Q: What does r²SCAN+U+rVV10 give for RbMnWBr6 (space group No. 51)?
A: The mean atomic volume is 34.0 A^3/atom.

Task: estimate the r²SCANh result for wurtzite MnO (space group P63mc).
Answer: calculated VBM–CBM gap 1.60 eV
Measurements on MnO (Fm-3m) find a band gap of 3.7 eV.

Task: estimate the r²SCANh result for K4CdO2F2 (space group No. 139).
Answer: calculated VBM–CBM gap 3.14 eV

Task: estimate the r²SCAN+U result for szomolnokite (FeSO4·H2O) (space group No. 15).
Answer: shear modulus 25 GPa and E 64 GPa

Q: What does r²SCAN+U give for BaFe3(PO4)3 (space group Imma)?
A: The mean atomic volume is 12.5 A^3/atom.

Q: What does r2SCAN meta-GGA give for LiScTiO4 (space group No. 63)?
A: The mean atomic volume is 11.5 A^3/atom.

Q: What does r2SCAN meta-GGA give for arsenopyrite-type RuSbTe?
A: The density is 8.70 g/cm³ and the cohesive energy of the solid is 4.06 eV per atom.
In experiments on it, the density is 8.87 g/cm³ (arsenopyrite type, 298 K, X-ray density).

Task: estimate the r2SCAN meta-GGA result for ScMnCo4 (space group No. 216).
Answer: density of states at the Fermi level 1.04 per eV per atom

Q: What does r2SCAN meta-GGA give for MgPd (space group No. 123)?
A: The mean atomic volume is 15.7 A^3/atom.
When MgPd (Pm-3m) is measured, the volume is 15.78 Å³/atom (diffraction).

Task: estimate the r²SCAN+U+rVV10 result for Li5V2Mo3O10 (space group No. 2).
Answer: ΔH_f -2.23 eV per atom

Task: estimate the r²SCAN+rVV10 result for Pr2TlSb4 (space group No. 115) (remark: 4f moments left out).
Answer: net spin moment 0.00 μB per atom

Task: estimate the r2SCAN meta-GGA result for CrNiPt (space group No. 44).
Answer: largest atom-resolved magnetic moment 2.72 μB, saturation magnetisation μ_0M_s 0.00 T, absolute value of the spin polarization at E_F 0.0 % and energy gain of the FM state over the most stable alternative spin configuration -302 meV per magnetic atom

Q: What does DFT (PBE) give for BaB2O3F2 (space group No. 185)?
A: The ΔH_f is -2.93 eV per atom.

Q: What does DD-r²SCANH with spin-orbit coupling give for Tl2ZnBr4 (space group P21/m)?
A: The energy by which the lowest direct gap exceeds the band gap with the DD-r2SCANH functional is 0.10 eV.

Q: What does DFT (PBEsol) give for CaLu2O4 (space group No. 63)?
A: The high-frequency dielectric constant is 4.36, the lowest optical phonon frequency at Γ is 34 1/cm and the maximum zone-center phonon frequency with LO-TO splitting is 615 1/cm.

Q: What does r²SCAN+U give for Rb2LiCoF6 (space group P-3m1)?
A: The density is 4.01 g/cm³ and the E_hull (compound itself excluded from the hull) is 26 meV per atom.

Task: estimate the DFT (PBE) result for K3Au3P2 (space group No. 166).
Answer: net spin moment 0.00 μB per atom

Task: estimate the r²SCAN0 result for NaGa3O2F6 (space group No. 164).
Answer: ΔH_f -2.76 eV per atom

Q: What does r²SCAN+rVV10 give for Lu2GeBr2 (space group R-3m)?
A: The calculated VBM–CBM gap is 0.30 eV.

Task: estimate the r2SCAN meta-GGA result for Sc2NiPtP2 (space group Pmn21).
Answer: ΔH_f -1.30 eV per atom

Task: estimate the r2SCAN meta-GGA result for CsLiF2 (space group C2/c).
Answer: calculated VBM–CBM gap 7.35 eV

Q: What does DFT (PBE) give for LiScSe2 (space group No. 166)?
A: The density is 4.20 g/cm³, the E_hull (compound itself excluded from the hull) is -52 meV per atom and the cohesive energy of the solid is 4.34 eV per atom.

Task: estimate the r2SCAN meta-GGA result for CaAg (space group No. 221).
Answer: mean atomic volume 25.0 A^3/atom
In experiments on CaAg (Cmcm), the volume is 27.05 Å³/atom (diffraction).

Task: estimate the r²SCAN+U+rVV10 result for MnSiF7 (space group No. 4).
Answer: largest atom-resolved magnetic moment 3.16 μB, saturation magnetisation μ_0M_s 0.00 T and energy gain of the FM state over the most stable alternative spin configuration -1 meV per magnetic atom

Task: estimate the r2SCAN meta-GGA result for Sc2Au (space group No. 62).
Answer: shear modulus 36 GPa and E 95 GPa

Task: estimate the vdW-DF3-opt2 result for LaOBr (space group No. 129).
Answer: net spin moment 0.00 μB per atom

Q: What does DFT (PBE) give for Ba2CaBiO6 (space group No. 148)?
A: The density is 6.18 g/cm³, the E_hull (compound itself excluded from the hull) is 42 meV per atom, the cohesive energy of the solid is 4.73 eV per atom and the density of states at the Fermi level is 0.64 per eV per atom.

Task: estimate the r²SCAN+rVV10 result for UPuBr6 (space group No. 174) (remark: the magnetic order is undecided).
Answer: net spin moment 1.00 μB per atom

Task: estimate the vdW-DF3-opt2 result for BaBiO2Br (space group C2/m).
Answer: mean atomic volume 22.7 A^3/atom

Task: estimate the r2SCAN meta-GGA result for Cs2ThTeO6 (space group P-3m1).
Answer: net spin moment 0.00 μB per atom

Task: estimate the r2SCAN meta-GGA result for TiTaCo4Ge2 (space group No. 123).
Answer: mean atomic volume 12.6 A^3/atom

Task: estimate the the learned potential PET-MAD, at its own relaxed structure and not DFT's result for NaPdSe (space group P63/mmc).
Answer: MLIP-optimized volume 21.86 A^3/atom, E_form (relaxed and evaluated with an ML potential) -0.703 eV per atom and energy above the convex hull after relaxation with a machine-learned potential alone 96 meV per atom